PBEsol gives CuNiP (F-43m) a bulk modulus B$_0$ of 172 GPa. PET-OMat-S (machine-learned potential) predicts that CsCdP (#194) has a bulk modulus B$_0$ of 25 GPa. PBEsol predicts that PbZnSe$_2$ (#31) has a bulk modulus B$_0$ of 26 GPa. PET-OMat-S (machine-learned potential) predicts that Sr$_4$AsSbBr$_2$ (#10) has a bulk modulus B$_0$ of 24 GPa. PET-OMAD-S (machine-learned potential) gives Cu2ZnSnS4 (I-42m) a bulk modulus B$_0$ of 76 GPa. When Cu2ZnSnS4 (ordered kesterite, I-4) is measured, the bulk modulus is 74 GPa (300 K, high-pressure powder XRD). HISS predicts that MgYCu$_2$ (#225) has a bulk modulus B$_0$ of 68 GPa. PET-OMAD-S (machine-learned potential) gives Sn7Si3 (R3m) a bulk modulus B$_0$ of 49 GPa. PBEsol predicts that Cd2ZnTe3 (Cmc21) has a bulk modulus B$_0$ of 44 GPa.